Formula; Symmetry; Case; Functional; Remark; Result; lab value
K; Im-3m; -2% uniaxial strain along [110]; r2SCAN; -; "λ_ep 0.104; electron mean free path at 300 K 64.75 nm"; unstrained K (Im-3m): electron–phonon coupling constant 0.13 (empirical, from tunnelling, Tc and specific heat)
D022 vanadium trialuminide; I4/mmm, tetragonal; -; LDA; -; "electronic DOS in a window of about ±0.2 eV centered on the Fermi energy 0.211 states/eV per atom; ⟨v_F⟩ 2.151 10⁵ m/s"; -
NaInSe2; R-3m, rhombohedral; -2.4% (0001) biaxial strain; PBE; -; calculated minimum vertical band gap 1.320 eV; -
AlB2-type TiB2; P6/mmm; -; PBEsol; -; V/N 8.4 A^3/atom; volume 8.59 Å³/atom (diffraction)
Cu3Al2RhO6; C2/m, monoclinic; -; PBEsol; -; "transverse wave speed c_T in a polycrystalline solid 3.431 km/s; Debye temperature (elastic) 524.9 K"; -
RhRu3; P-6m2; -; r2SCAN; without LO-TO splitting; highest Γ-point phonon frequency 265 1/cm; -
tetragonal PTO; -; +1% (001) biaxial strain; vdW-DF2; -; harmonic average of the effective mass of holes over crystal directions 0.511 m₀; -
HfTaSi; Ima2, orthorhombic; -; r2SCAN; -; V/N 17.1 A^3/atom; -